Simulation summary

Formula, Space group, System, expt., Method, Remark, Result
TiCo, P-6m2, -, -, optB88-vdW, -, electronic density of states near the Fermi level (within about 0.2 eV) 1.333 states/eV per atom; mean Fermi speed 2.241 10⁵ m/s
GaInGe, P6₃/mmc, -, -, DFT-PBE, doubtful, electronic density of states near the Fermi level (within about 0.2 eV) 0.380 states/eV per atom
Mo₄Ta₃Ti, Cmm2, -, -, DFT-PBE, -, electronic density of states near the Fermi level (within about 0.2 eV) 0.942 states/eV per atom
Au3Ag2In2Sn2, Imm2, -2.25% biaxial strain in the (100) plane, -, PW91, -, electronic density of states near the Fermi level (within about 0.2 eV) 0.361 states/eV per atom
L10-ordered GaMn, -, -, -, r2SCAN+rVV10, -, electronic density of states near the Fermi level (within about 0.2 eV) 0.460 states/eV per atom; mean Fermi speed 5.489 10⁵ m/s; DOS spin polarization near EF -27.02 %; maximum site-projected spin moment 2.993 μB
Co₂KSbAs, I4mm, [001] axis strained uniaxially by -2.25%, -, DFT (LDA), -, electronic density of states near the Fermi level (within about 0.2 eV) 0.442 states/eV per atom
TiNbO₄, Cmmm, -, -, PBE+U, -, electronic density of states near the Fermi level (within about 0.2 eV) 0.483 states/eV per atom
Si2GeSn, P3m1, +1.2% biaxial strain in the (10-10) plane, -, DFT-PBE, -, "electronic density of states near the Fermi level (within about 0.2 eV) 0.031 states/eV per atom; strain energy per atom 3.045 meV/atom; average in-plane normal stress (+ tensile, − compressive) 1.656 GPa"
PbCa₃, Pm3̄m, -, -, DFT (LDA), doubtful, electronic density of states near the Fermi level (within about 0.2 eV) 0.303 states/eV per atom
Ru₄NbMoTi₂, Pmmm, -, -, DFT-PBE, -, electronic density of states near the Fermi level (within about 0.2 eV) 0.881 states/eV per atom
Fe₃Sb, Pm3̄m, -, -, DFT-PBEsol, -, electronic density of states near the Fermi level (within about 0.2 eV) 1.144 states/eV per atom; mean Fermi speed 2.634 10⁵ m/s; DOS spin polarization near EF -38.45 %; modulus of rigidity (Hill average) 49.12 GPa; VRH Young's modulus 130.9 GPa; elastic modulus C11 162.9 GPa
Pd₃Ge, Pm3̄m, -, -, WC, doubtful, electronic density of states near the Fermi level (within about 0.2 eV) 0.279 states/eV per atom
NbZrPb₂O₆, P4/mmm, -, -, DFT-PBE, -, electronic density of states near the Fermi level (within about 0.2 eV) 0.405 states/eV per atom
SnSi4C2Ge3, Cm, -2% biaxial strain in the (001) plane, -, DFT-r2SCAN, -, "electronic density of states near the Fermi level (within about 0.2 eV) 0.053 states/eV per atom; strain energy per atom 10.19 meV/atom; average in-plane normal stress (+ tensile, − compressive) -4.739 GPa"
Sn₃Ge₂Pb, P3m1, -, -, DFT-r2SCAN, -, electronic density of states near the Fermi level (within about 0.2 eV) 0.161 states/eV per atom
Co₅Y, P6/mmm, -, "ordered moment 1.72 μB (for Co, polarized neutron diffraction)", DFT-PBEsol, -, electronic density of states near the Fermi level (within about 0.2 eV) 1.509 states/eV per atom; DOS spin polarization near EF -78.32 %; maximum site-projected spin moment 1.567 μB
Al₂Zr₅C₃, R3̄m, -, -, DFT-PBE, doubtful, electronic density of states near the Fermi level (within about 0.2 eV) 0.286 states/eV per atom
ordered Ba₀.₅Sr₀.₅Pd₂Sb₂, C2/m, -, -, DFT-PBEsol, -, electronic density of states near the Fermi level (within about 0.2 eV) 0.454 states/eV per atom
Ga₂ZnTi, P4/mmm, [001] axis strained uniaxially by +0.5%, -, DFT-PBEsol, -, electronic density of states near the Fermi level (within about 0.2 eV) 0.305 states/eV per atom; mean Fermi speed 6.373 10⁵ m/s
GaSb, Fm3̄m, -, -, RPBE, -, electronic density of states near the Fermi level (within about 0.2 eV) 0.619 states/eV per atom; mean Fermi speed 10.93 10⁵ m/s; structural energy difference relative to the Pm3̄m form -99.77 meV/atom
VAlO₂Se₂, P6̄m2, at 6 GPa, -, PBE+D3(BJ), -, electronic density of states near the Fermi level (within about 0.2 eV) 0.566 states/eV per atom; maximum site-projected spin moment 0.322 μB
InSc₃O₄Se₂, Amm2, -, -, DFT-PBEsol, -, electronic density of states near the Fermi level (within about 0.2 eV) 0.080 states/eV per atom
HgMg2Se3, P-3m1, -, -, DFT-PBE, doubtful, electronic density of states near the Fermi level (within about 0.2 eV) 0.070 states/eV per atom
NbZr₃C₄, R3̄m, (0001)-plane biaxial strain: +1%, -, DFT (LDA), -, electronic density of states near the Fermi level (within about 0.2 eV) 0.279 states/eV per atom